{"compound": "double perovskite Ba2MnReO6", "method": "r2SCAN meta-GGA", "crystallographic density D_x [g/cm3]": 7.47, "formation energy with respect to competing phases [meV atom⁻¹]": -11, "cohesion energy [eV per atom]": 5.70, "N(E_F) [per eV per atom]": 0.31}
{"compound": "Rb3BiCl6", "space_group": "Fm-3m", "method": "HSE06 hybrid DFT", "calculated E_g (direct) [eV]": 4.93}
{"compound": "Fe2SeS3", "space_group": "#7", "method": "r2SCAN+rVV10", "crystallographic density D_x [g/cm3]": 5.63, "formation energy with respect to competing phases [meV atom⁻¹]": 25, "cohesion energy [eV per atom]": 4.12}
{"compound": "GdScGe", "space_group": "#139", "lab value": "saturation moment per atom 2.333 μB (approximate)", "method": "DFT (PBE)", "magnetization M [Bohr magnetons per atom]": 2.62}
{"compound": "Hg3Se2Cl2", "space_group": "#199", "lab value": "density 7.65 g/cm³ (cubic, X-ray density)", "method": "DFT (PBE)", "crystallographic density D_x [g/cm3]": 6.72, "formation energy with respect to competing phases [meV atom⁻¹]": -56, "cohesion energy [eV per atom]": 1.70}
{"compound": "La2NiTcO6", "space_group": "#194", "method": "r2SCAN+rVV10", "crystallographic density D_x [g/cm3]": 6.93, "formation energy with respect to competing phases [meV atom⁻¹]": 364, "cohesion energy [eV per atom]": 6.03}
{"compound": "Li3Ga3Te2O12", "space_group": "P2", "method": "r2SCAN meta-GGA", "heat of formation [eV per atom]": -1.68}
{"compound": "tetragonal CsAuI3 perovskite", "system": "gap: HSE06, wavelength: 589, thickness: 500", "method": "r2SCAN+rVV10", "calculated E_P at the smallest direct gap [eV]": 3.41}
{"compound": "Rb2AgFeCl6", "space_group": "#225", "method": "HSE06 hybrid DFT", "volume [Å^3/atom]": 26.8}
{"compound": "KRuO3", "space_group": "#227", "method": "r2SCAN meta-GGA", "magnetization M [Bohr magnetons per atom]": 0.00}
{"compound": "Hf4ZrSn2Sb2", "space_group": "#63", "method": "r2SCAN+rVV10", "volume [Å^3/atom]": 21.5}
{"compound": "BaCoOS", "space_group": "#63", "lab value": "ordered moment 2.75 μB (for Co, at 3.5 K, by neutron diffraction, on a powder)", "method": "r2SCAN+rVV10", "maximum on-site magnetic moment [μB]": 2.18, "saturation magnetization [T]": 0.00, "magnetic energy difference ΔE = E_other − E_FM (lowest-energy other order) [meV per magnetic atom]": -128}
{"compound": "scacchite (manganese(II) chloride)", "system": "element: Mn", "method": "PBEsol+U+V (U and V by linear response)", "largest atomic magnetic moment from PBEsol+U+V [μB]": 4.52}
{"compound": "KMo2OF5", "space_group": "I222", "method": "a study of an altermagnet's splitting in HSE06 (with r2SCAN's k-mesh correction)", "HSE06-calculated average altermagnetic (AM) splitting of opposite-spin bands [eV]": 0.002}
{"compound": "LuBeC", "space_group": "P42/mmc", "method": "r2SCAN meta-GGA", "magnetization M [Bohr magnetons per atom]": 0.00}
{"compound": "NaClF2", "space_group": "#12", "method": "HSE06 hybrid DFT", "calculated band-gap energy [eV]": 4.49}